CsTbCdSe3 (Cmcm): calculated and measured properties

### Band gap
| source | value | notes |
|---|---|---|
| r²SCAN+U, with Tb³⁺ and U = 5 eV, on the r²SCAN+rVV10 structure | 2.48 eV | calculated |
| expt. | 2.6 eV | single crystal, (001) face |
| expt. | 2.67 eV | single crystal, (010) face |

### Volume
| source | value | notes |
|---|---|---|
| DFT (PBEsol) | 30.68 Å³/atom | calculated |
| PBE0 | 32.41 Å³/atom | calculated |
| BLYP | 35.62 Å³/atom | calculated |
| r²SCANh | 32.13 Å³/atom | calculated |
| hybrid DFT (HSE06) | 32.49 Å³/atom | calculated |
| DFT (PBE) | 33.02 Å³/atom | calculated |
| r²SCAN+D4 | 31.62 Å³/atom | calculated |
| optB86b-vdW | 31.04 Å³/atom | calculated |
| r²SCAN+D3 | 31.24 Å³/atom | calculated |
| vdW-DF2 | 34.68 Å³/atom | calculated |
| DFT-LDA | 29.14 Å³/atom | calculated |
| HSE06+D3 | 29.84 Å³/atom | calculated |
| DFT (r2SCAN) | 32.17 Å³/atom | calculated |
| BEEF-vdW | 33.57 Å³/atom | calculated |
| expt. | 31.23 Å³/atom | 153 K, diffraction |

### Density
| source | value | notes |
|---|---|---|
| DFT (r2SCAN) | 5.51 g/cm³ | calculated |
| r²SCAN+rVV10 | 5.7 g/cm³ | calculated |
| expt. | 5.682 g/cm³ | orthorhombic, 153 K, X-ray density |